r²SCAN gives a vacancy of Si next to interstitial H in Si2N2O (Cmc21) (remark: the host may rearrange around v_Si–H_i(+1); the host may rearrange around v_Si–H_i(-1)) a (+/-) thermodynamic transition level above the valence band edge of 1.26 eV.
r²SCAN predicts that Cu has a cell volume per atom of 11.4 Å3/atom. Measurements on it find a volume of 11.79 Å³/atom (293 K, diffraction).
r²SCAN gives the dilute point defect $\mathrm{B_{Si}}$ in ZrSi$_{2}$ (Cmcm) (remark: with a chemical potential of -0.01 eV for the replaced atom) a heat of solution with respect to the pure elemental solute of 0.25 eV.
r²SCAN gives Si on Zr's site next to Sr on Zr's site in monoclinic ZrO2 (P21/c) (remark: the host may rearrange around Si_Zr–Sr_Zr(0); the host may rearrange around Sr_Zr(0)) an E$_{bind}$ for ($\mathrm{Si_{Zr}}$–$\mathrm{Sr_{Zr}}$) (q = 0) formed from $\mathrm{Si_{Zr}}$ (q = 0) + $\mathrm{Sr_{Zr}}$ (q = 0) (positive if bound) of 1.62 eV.
r2SCAN with HSE06 band edges gives the point defect $\mathrm{Dy_{Ba}}$ in cubic perovskite BaZrO$_{3}$ (optimal growth conditions for forming the defect) (remark: further charges may be stable) a defect formation enthalpy with the Fermi energy at midgap of -0.31 eV.
r2SCAN+rVV10 predicts that the (111) surface of dicesium hexachloroiridate (Fm-3m) (terminated by Cs over 3 Cl) has an outward displacement of the outermost Cs atoms relative to the slab centre of -0.06 angstrom.
r²SCAN predicts that the X2-Y$_{2}$SiO$_{5}$ (110) surface (top layer SiO$_{2}$, then O, from the bulk band edges) has an EA of 1.56 eV.
DD-RSH-CAM predicts that S vacancy in Cd2ZnS3 (Imm2) (site 2b at 0 0.5 0.72) (remark: further charges may be stable) has a (2+/0) thermodynamic transition level above the valence band edge of 1.92 eV and a (2+/0) thermodynamic transition level below the conduction band edge of 1.04 eV.
r²SCAN predicts that Al on Hf's site next to Ta on Hf's site in HfZrO4 (Pc) (an ordered alloy) has a metastable (2-/3-) thermodynamic transition level above the valence band edge of 4.50 eV.
HSE predicts that Li on Al's site next to Si on Al's site in wurtzite AlN (P63mc) has an E$_{bind}$ for ($\mathrm{Li_{Al}}$–$\mathrm{Si_{Al}}$) (q = +1) formed from $\mathrm{Li_{Al}}$ (q = 0) + $\mathrm{Si_{Al}}$ (q = +1) (positive if bound) of 0.36 eV, an E$_{bind}$ for ($\mathrm{Li_{Al}}$–$\mathrm{Si_{Al}}$) (q = 0) formed from $\mathrm{Li_{Al}}$ (q = -1) + $\mathrm{Si_{Al}}$ (q = +1) (positive if bound) of 0.80 eV and an E$_{bind}$ for ($\mathrm{Li_{Al}}$–$\mathrm{Si_{Al}}$) (q = -1) formed from $\mathrm{Li_{Al}}$ (q = -2) + $\mathrm{Si_{Al}}$ (q = +1) (positive if bound) of 1.26 eV.
r2SCAN+U predicts that the calcite-type CrBO$_{3}$ (01$\bar{1}$8) surface (top layer O, then CrBO, from the bulk band edges) has an EA of 3.75 eV.
r2SCAN+rVV10 with HSE06 band edges predicts that the point defect $\mathrm{C_{P}}$ in Sr$_{2}$CaP$_{2}$ (Ibam) (optimal growth conditions for forming the defect) has a defect formation enthalpy with the Fermi energy at midgap of 2.57 eV.
r2SCAN+rVV10 with HSE06 band edges gives the point defect $\mathrm{In_{Sn}}$ in SnGeS$_{3}$ (P2$_{1}$/c) (optimal growth conditions for forming the defect) a defect formation enthalpy with the Fermi energy at midgap of 0.70 eV.
r²SCAN gives the Fe$_{2}$PdAl$_{3}$ (001) surface (P4/mmm) (top layer Pd, then Al) a WF of 4.47 eV.
r2SCAN with HSE06 band edges predicts that Cl on O's site in Mg6TiO8 (Fm-3m) (site 24e at 0.23 0 0) has a (+/0) thermodynamic transition level above the valence band edge of 4.45 eV and a (+/0) thermodynamic transition level below the conduction band edge of 1.02 eV.
HSE gives the point defect $\mathrm{V_{O}}$ in hafnon (HfSiO$_{4}$) (remark: some electrons of v_O(-3) may be the host's own) a net magnetic moment of the defect with charge -3 of 1 μ_B.